Computed values

| crystal | space group | system | experimental value | theory | remark | result |
|---|---|---|---|---|---|---|
| Zn9Ge8Ta2O30 | R3 | - | - | r2SCAN | - | bulk modulus K 192 GPa |
| MnNi6Ge6 | P6/mmm | - | - | r2SCAN | - | net magnetic moment μ 0.0 μB/atom |
| cubic Co$_{9}$Fe$_{12}$Ge$_{2}$C$_{6}$ | Fm$\bar{3}$m, no. 225 | - | - | PBEsol | - | net magnetic moment μ 0.3 μB/atom |
| orthorhombic CoThGe$_{2}$ | Cmcm, no. 63 | (131)-oriented surface | - | r2SCAN | on (131), with the saddle 0.27 eV below the gas | dissociative adsorption barrier of gas-phase H$_{2}$ (r2SCAN) 0 eV |
| monoclinic AuPd$_{3}$Ba$_{6}$ | P2$_{1}$/m, no. 11 | - | - | r2SCAN | - | average volume per atom 39 Å³ per atom |
| rhombohedral TaKN$_{2}$ | R$\bar{3}$m, no. 166 | - | - | r2SCAN | - | bulk modulus K 142 GPa |
| orthorhombic Mo$_{2}$ZnO$_{4}$ | Pbcm, no. 57 | - | - | r²SCAN+U | - | modulus of elasticity in shear 53 GPa; tensile modulus 142 GPa |
| rhombohedral MoAl$_{3}$O$_{6}$ | R$\bar{3}$, no. 148 | (11$\bar{2}$3)-oriented surface | - | r²SCAN+U | - | surface energy 1.9 J m-2 |
| triclinic Ir$_{15}$TbLa$_{16}$O$_{48}$ | P$\bar{1}$, no. 2 | - | - | r2SCAN | - | average volume per atom 13 Å³ per atom |
| marcasite-type RuTe$_{2}$ | Pnnm, no. 58 | - | volume 22.66 Å³/atom (diffraction) | r²SCAN+rVV10 | - | average volume per atom 23 Å³ per atom |
| Ba2IrNbO6 | Fm-3m | - | - | r2SCAN | - | calculated band gap 1.7 eV |
| tetragonal GaY$_{5}$S$_{4}$ | I4/m, no. 87 | - | - | r2SCAN | - | calculated band gap 0.0 eV |
| KAc3GeTe3 | P21/m | - | - | r²SCAN+rVV10 | - | modulus of elasticity in shear 24 GPa; tensile modulus 59 GPa |
| rhombohedral Mo$_{4}$Na$_{3}$O$_{12}$ | R$\bar{3}$, no. 148 | - | - | r²SCAN+U | - | E$_{form}$ -2.1 eV per atom |
| orthorhombic Ni$_{2}$Fe$_{3}$Mn$_{3}$Zr$_{4}$ | Amm2, no. 38 | - | - | r2SCAN | - | modulus of elasticity in shear 79 GPa; tensile modulus 196 GPa |
| tetragonal V$_{2}$O$_{5}$ | P4/nmm, no. 129 | - | - | r²SCAN+rVV10 | no self-trapped carrier was found | E$_{ST}$ (electron) 0.00 eV |
| C15 HfW2 | Fd-3m | - | volume 18.28 Å³/atom (diffraction) | PBEsol | - | average volume per atom 18 Å³ per atom |
| triclinic Mn$_{11}$Na$_{4}$O$_{24}$ | P1, no. 1 | - | - | r²SCAN+U | - | largest local moment 2.59 μB; saturation magnetic polarisation J$_{s}$ 0.24 T; E(lowest non-FM order) − E(FM) -6 meV per magnetic atom |
| Zn14InGa3O20 | P21/m | - | - | r2SCAN | - | mass per unit volume 5.86 g/cc; formation energy with respect to competing phases 27 meV/atom; E$_{coh}$ 4.05 eV per atom |
| tetragonal Al$_{2}$Re | I4/mmm, no. 139 | (001)-oriented surface | - | r2SCAN | - | vacuum work function 3.4 eV |
| orthorhombic Ga$_{2}$Pd$_{4}$RhGe | Pbam, no. 55 | (041)-oriented surface | - | r²SCAN+rVV10 | - | surface energy 1.6 J m-2 |
| orthorhombic ZrLi$_{2}$O$_{3}$ | Fddd, no. 70 | - | - | r2SCAN | - | net magnetic moment μ 0.0 μB/atom |
| ilmenite-type MgSnO3 | R-3 | (01-12) surface | - | the study of adsorption in HSE06 (starting from r²SCAN's structures) | - | E$_{ads}$(H) from HSE06 -0.75 eV |
| triclinic BiSn$_{12}$Zn$_{12}$As$_{6}$P$_{17}$ | P1, no. 1 | - | - | a fit to the RPA's screening (on r²SCAN's bands) | - | screening wave vector 1.19 Å⁻¹ |
| Ra2PbO4 | I4/mmm | - | - | HSE06 | - | E$_{form}$ -1.9 eV per atom |
| tetragonal In$_{2}$YBa$_{3}$O$_{4}$ | P$\bar{4}$2m, no. 111 | - | - | r2SCAN | - | bulk modulus K 52 GPa |
| triclinic RhGa$_{13}$In$_{2}$O$_{24}$ | P1, no. 1 | - | - | r²SCANh | - | calculated energy gap including spin-orbit interaction 2.28 eV; mass per unit volume 6.23 g/cc; formation energy with respect to competing phases 37 meV/atom |
| rhombohedral TiTa<sub>2</sub>AsP<sub>6</sub>O<sub>24</sub> | No. 146 | - | - | r²SCANh | - | net magnetic moment μ 0.0 μB/atom |
| monoclinic MgNd$_{2}$GeO$_{6}$ | P2$_{1}$/c, no. 14 | - | - | r2SCAN | - | bulk modulus K 164 GPa |
| trigonal ordered Ge$_{0.5}$Si$_{0.5}$O$_{2}$ | P3$_{1}$21, no. 152 | - | - | r2SCAN | - | bulk modulus K 43 GPa |
| orthorhombic BaSi$_{2}$O$_{5}$ | Pnma, no. 62 | - | density 3.712 g/cm³ (sanbornite, single crystal) | r²SCAN+rVV10 | - | mass per unit volume 3.83 g/cc; formation energy with respect to competing phases -5 meV/atom; E$_{coh}$ 6.48 eV per atom |
| tetragonal In$_{2}$SiTe | I$\bar{4}$2d, no. 122 | (110)-oriented surface | - | r²SCAN+rVV10 | - | IP 5.0 eV |